{"compound": "thallium lead chromium oxide (Tl2Pb2CrO6)", "space_group": "I4/mmm", "system": "with the lattice vectors of Tl2Pb2CuO6", "method": "PBE", "magnetization M [μB/atom]": 0.14}
{"compound": "barium nickel molybdenum selenide (Ba2NiMoSe6)", "space_group": "Fm-3m", "system": "1.5 GPa", "method": "SevenNet-0 (machine-learned potential)", "mean atomic volume [Å3/atom]": 25.3}
{"compound": "GaAlAsSb", "space_group": "P3m1", "system": "-0.5% biaxial strain in the (0001) plane", "method": "PBE0", "remark": "doubtful: the run may have ended in a false, metastable or unconverged electronic or spin state", "calculated band gap Eg [eV]": 0.55}
{"compound": "ordered Hf0.25Zr0.75O2", "space_group": "Pmmm", "system": "3 GPa", "method": "WC", "electron effective mass m* [m₀]": 0.81}
{"compound": "lanthanum ruthenium aluminum oxide (La3RuAl2O9)", "space_group": "P4/mmm", "method": "PBEsol", "remark": "doubtful", "magnetization M [μB/atom]": 0.02}
{"compound": "vanadium molybdenum arsenide (VMoAs2)", "space_group": "P3m1", "method": "PET-OMat-S (machine-learned potential)", "lowest zone-centre optic mode frequency (negative when imaginary) [1/cm]": 101.0}
{"compound": "ordered Si0.375Ge0.625", "space_group": "P-43m", "method": "PW91", "E_f [eV/atom]": 0.02}
{"compound": "rock-salt FRb", "space_group": "Fm-3m", "method": "PBE", "bulk modulus B [GPa]": 25, "observed": "bulk modulus 27.72 GPa (rock salt, 295 K, adiabatic, from single-crystal constants, ultrasonic pulse)"}
{"compound": "Ga2S2Te", "space_group": "I41md", "system": "(001)-plane biaxial strain: +0.8%", "method": "HSE06@PBE", "calculated band gap Eg [eV]": 2.93}
{"compound": "PtTe2", "space_group": "P-3m1", "method": "PBE+D3(BJ)", "remark": "without LO-TO splitting", "maximum zone-center phonon frequency (no LO-TO splitting) [1/cm]": 170}
{"compound": "hexagonal CW", "method": "PET-OMat-S (machine-learned potential)", "mean atomic volume [Å3/atom]": 10.6, "observed": "volume 10.38 Å³/atom (diffraction)"}
{"compound": "nickeline (AsNi)", "space_group": "P63/mmc", "system": "10 GPa", "method": "PET-OMat-S (machine-learned potential)", "mean atomic volume [Å3/atom]": 13.5, "observed": "AsNi (P63/mmc) at ambient pressure: volume 14.07 Å³/atom (diffraction)"}
{"compound": "tetragonal Si2W", "space_group": "I4/mmm", "system": "uniaxial [100] strain of -3%, laterally clamped", "method": "PBE+SOC", "N(E) within ~0.2 eV of EF [states/eV per atom]": 0.101}
{"compound": "BaCaNbO6Ti", "space_group": "P4mm", "system": "5 GPa", "method": "PBEsol", "density of states at the Fermi energy [states/eV per atom]": 0.202}
{"compound": "Li12Bi4SO11", "space_group": "Amm2", "method": "r2SCAN", "N(E) within ~0.4 eV of EF [states/eV per atom]": 0.177}
{"compound": "scandium iron oxide (ScFeO3)", "space_group": "R3c", "method": "PET-OMat-S (machine-learned potential)", "remark": "without LO-TO splitting", "maximum zone-center phonon frequency (no LO-TO splitting) [1/cm]": 623}
{"compound": "Br3Cl3CsPtRb", "space_group": "R3m", "method": "PBE", "bulk modulus B [GPa]": 9}
{"compound": "Ga3As2Sb", "space_group": "P3m1", "method": "RPBE", "lowest zone-centre optic mode frequency (negative when imaginary) [1/cm]": 49.33}
{"compound": "Cs2AgBiBr6", "space_group": "Fm-3m", "system": "-2.25% uniaxial strain along [111]", "method": "PBEsol", "mean atomic volume [Å3/atom]": 34.8}
{"compound": "Hf2SnSiO8", "space_group": "I-4m2", "system": "+1.5% biaxial strain in the (001) plane", "method": "PBE", "lowest zone-centre optic mode frequency (negative when imaginary) [1/cm]": 54.08, "one-third of the trace of the high-frequency dielectric tensor": 4.310, "zero-frequency electronic refractive index (directional average)": 2.076, "refractive index difference ne − no": 0.142}
{"compound": "zinc telluride (ZnTe)", "space_group": "F-43m", "system": "(001)-plane biaxial strain: +1.5%", "method": "MACE-MPA-0 (machine-learned potential)", "mean atomic volume [Å3/atom]": 30.2, "observed": "unstrained ZnTe (F-43m): volume 28.08 Å³/atom (diffraction)"}
{"compound": "MoSSe", "space_group": "P-3m1", "system": "[0001] axis strained uniaxially by +1.5%", "method": "r2SCAN", "calculated minimum direct energy gap [eV]": 1.702}
{"compound": "LiAg3Cl4", "space_group": "C2/m", "method": "MACE-MPA-0 (machine-learned potential)", "mean atomic volume [Å3/atom]": 21.1}
{"compound": "GeHfO8Ti2", "space_group": "Imm2", "method": "GLLB-SC", "mh* (harmonic average over directions) [m₀]": 2.506}